Experiment gives unstrained BPO4 (I-4) a volume of 10.38 Å³/atom (diffraction). PBE+D3(BJ) gives cristobalite-type BPO4 (space group I-4) (-1% biaxial strain in the (001) plane) a mean atomic volume of 10.5 A^3/atom.

Experimentally, unstrained MnNiSb (C1_b half-Heusler, F-43m) has a saturation moment per atom of 1.33 μB. DFT-PBEsol predicts that MnNiSb (space group F-43m) (on the lattice of MnPtSb) has a net spin moment of 1.37 μ_B/atom.

PBEsol+D3 gives GaAl2InO6 (space group R3) a theoretical E_gap of 3.20 eV.

vdW-DF-cx predicts that an ultrathin sheet of ordered GaSe₀.₅S₀.₅ (isotropic in-plane strain of +2%) (remark: doubtful) has an E_vac − E_CBM of 4.34 eV.

LAK predicts that LuScO₃ (space group P3m1, No. 156) has an E_form of -3.77 eV/atom.

DFT (LDA) gives VO₂ (space group Pnnm, No. 58) (cell parameters taken from MnO₂) a net spin moment of 0.00 μ_B/atom.

As measured, unstrained NaScO2 (R-3m) has a volume of 11.77 Å³/atom (diffraction). DFT-PBE gives O3-NaScO₂ (space group R-3m, No. 166) (uniaxially strained by -1.2% along [0001]) a mean atomic volume of 11.9 A^3/atom.

PBE+D3(BJ) predicts that CaMgNH (space group I41md) (-1.5% biaxial strain in the (100) plane) has a mean atomic volume of 12.7 A^3/atom.

r2SCAN+rVV10 gives TiNbN₂ (space group P4/mmm, No. 123) (biaxially strained by -2.4% in the (001) plane, cell otherwise fixed) an average DOS within approximately ±0.2 eV of the Fermi level of 0.417 states/eV per atom and a mean Fermi velocity ⟨vF⟩ of 8.315 10⁵ m/s.

SevenNet-l3i5 (machine-learned potential) predicts that RuCoAl₂ (space group P4/mmm, No. 123) (biaxially strained by -2.4% in the (001) plane, cell otherwise fixed) has an energy relative to the unstrained structure of 21.91 meV/atom and a mean in-plane stress σ∥ (positive = tensile) of -12.21 GPa.

HSE03 predicts that Na₂PbO₂ (space group C2/c, No. 15) has a theoretical E_gap of 2.56 eV.

EAM (force field) gives Fe₂PdNi (space group Pmm2, No. 25) a lowest optical phonon frequency at Γ (imaginary shown as negative) of 96.42 cm-1.

HSE06@PBE predicts that spinel MgRh₂O₄ has a theoretical E_gap of 2.90 eV.

GFN1-xTB (tight binding) gives BN (space group P-6m2, No. 187) (+1% (0001) biaxial strain) a lowest optical phonon frequency at Γ (imaginary shown as negative) of 12.22 cm-1.

GFN1-xTB (tight binding) predicts that Pb₇SeTe₆ (space group C2/m, No. 12) has a bulk modulus B0 of 95 GPa.

DFT-PBEsol gives Pt₂MnGa (space group Fm-3m, No. 225) a mean atomic volume of 14.4 A^3/atom.